First-principles data

Task: estimate the DFT (PBE) result for Ti<sub>2</sub>C (space group R-3m, #166).
Answer: volume 13 Å³/atom

Q: What does DFT (PBE) give for CaCu<sub>3</sub>Zn<sub>2</sub> (space group Cmmm, #65)?
A: The formation energy is -0.2 eV/atom.

Q: What does optB88-vdW give for Pt2Mo-type VNi<sub>2</sub> (-3% uniaxial strain along [010], other dimensions held)?
A: The density of states within about 0.2 eV of the Fermi level is 0.829 states/eV per atom and the mean Fermi velocity is 3.535 10⁵ m/s.

Q: What does SevenNet-0 (machine-learned potential) give for WAl<sub>12</sub> (space group Im-3, #204)?
A: The formation energy is -0.1 eV/atom.

Q: What does PET-MAD-S 1.6+D3(BJ) (machine-learned potential) give for ordered W<sub>0.5</sub>Mo<sub>0.5</sub>Se<sub>2</sub> (space group P-6m2, #187) (+2% biaxial strain in the (0001) plane)?
A: The energy relative to the unstrained cell is 10.26 meV/atom and the mean in-plane stress, positive in tension is 3.853 GPa.

Task: estimate the rigid-ion Morse (force field) result for LiCu<sub>3</sub>Al<sub>4</sub>O<sub>8</sub> (space group C2, #5) (-1.5% biaxial strain in the (010) plane, other dimensions held).
Answer: energy relative to the unstrained cell 6.085 meV/atom and mean in-plane stress, positive in tension -7.014 GPa

Task: estimate the AM05 result for Fe2AlB2 (space group Cmmm).
Answer: calculated band gap 0.0 eV
In the lab, it shows a band gap of 0 eV (metallic, no gap).

Task: estimate the PET-MAD-S 1.6 (machine-learned potential) result for LiBiSe<sub>2</sub> (space group P4mm, #99).
Answer: formation energy -0.8 eV/atom

Task: estimate the DFT (LDA) result for In2Ga2SeTe3 (space group Fmm2) (-0.75% biaxial strain in the (001) plane).
Answer: energy relative to the unstrained cell 0.890 meV/atom and mean in-plane stress, positive in tension -0.613 GPa

Q: What does DFT (PBEsol) give for a freestanding sheet of SnTe?
A: The formation energy is -0.2 eV/atom.

Task: estimate the SevenNet-l3i5 (machine-learned potential) result for PbHF (space group F-43m, #216).
Answer: formation energy -0.9 eV/atom

Task: estimate the DFT (LDA) result for ordered Mg<sub>0.5</sub>Zn<sub>0.5</sub>O (space group P3m1, #156).
Answer: energy relative to the C2/m structure 71.74 meV/atom